Crystal	Symmetry	System	Theory	Energy of formation [eV per atom]	lab value
MnSn$_2$F$_6$ (manganese tin fluoride)	Ccc2	-	r2SCAN	-2.53	-
intermetallic BaIn$_2$Pb$_2$	I4/mmm	-	r2SCAN	-0.44	-
ThReAl	Imma	-	r²SCAN+rVV10	-0.29	-
NaAu (sodium auride)	P6$_3$/mmc	-	r2SCAN	-0.30	-
Hf2CuAl5	P4/mmm	-	r2SCAN	-0.43	-
sinoite (disilicon dinitride oxide)	-	-	r2SCAN	-1.85	formation enthalpy -888 kJ/mol, or -1.84 eV/atom (powder, 298.15 K, Knudsen-cell mass spectrometry)
ThRhSi (thorium rhodium silicide)	P$\bar{6}$m2	-	r2SCAN	-1.01	-
LiGe$_2$O$_6$H$_3$	Cm	-	r²SCAN+rVV10	-1.66	-
ScNbTe$_2$ (scandium niobium telluride)	P6$_3$/mmc	spin-restricted	r²SCAN+rVV10	-0.73	-
ordered Hf$_{0.5}$Ti$_{0.5}$B	P2$_1$/m	-	r2SCAN	-0.79	-
MgAl$_2$S$_4$ (magnesium thioaluminate)	I$\bar{4}$2m	-	PBEsol	-1.17	-
HfS$_2$ (hafnium disulfide)	I4/m	-	r2SCAN	-1.75	-
SrPd3Be2	P6/mmm	-	r2SCAN	-0.60	-
Ba$_3$Mn$_2$Cd$_4$Sb$_6$ (barium manganese cadmium antimonide)	P$\bar{3}$m1	-	r²SCAN+rVV10	-0.68	-
Ge$_2$SiO$_6$	P$\bar{3}$1m	-	r2SCAN	-1.97	-
Li$_4$H$_4$O	R3m	-	r²SCAN+rVV10	-0.82	-
antifluorite magnesium germanide	-	-	HSE06	-0.32	formation enthalpy -27.53 kcal/mol (298 K)
intermetallic PdAg	P4/nmm	-	PBEsol	-0.04	-
Hf$_2$TaN$_4$ (hafnium tantalum nitride)	I4/mmm	-	r2SCAN	-1.56	-
NaPSe$_2$	Pm	-	r²SCANh	-0.56	-
Rb$_2$P$_3$ (rubidium phosphide)	Fddd	-	r2SCAN	-0.57	-
intermetallic KBi	Cmcm	-	r²SCAN+rVV10	-0.45	-
intermetallic ZrRuRhSn	F$\bar{4}$3m	-	r2SCAN	-0.69	-
CaNi$_2$P$_4$ (calcium nickel phosphide)	I4/mmm	-	r2SCAN	-0.69	-
Mo$_4$Ni$_3$Al$_5$B$_4$ (molybdenum nickel aluminum boride)	Pmmm	-	r2SCAN	-0.53	-
CeCsIO$_6$	P312	-	r²SCAN+rVV10	-1.72	-
BaTbFe2O5	Pmma	-	r2SCAN	-2.56	-
ordered ZrTe$_{0.5}$Se$_{0.5}$	P$\bar{6}$m2	-	optB86b-vdW	-1.17	-
Sb$_2$Se$_2$S	P2$_1$/m	-	r2SCAN	-0.27	-
NpSbO$_6$	R$\bar{3}$	-	PBEsol	-1.89	-
Ga$_3$AsS$_3$	Pc	-	r2SCAN	-0.70	-
SrPdN (strontium palladium nitride)	P4$_2$/mmc	-	r2SCAN	-0.60	-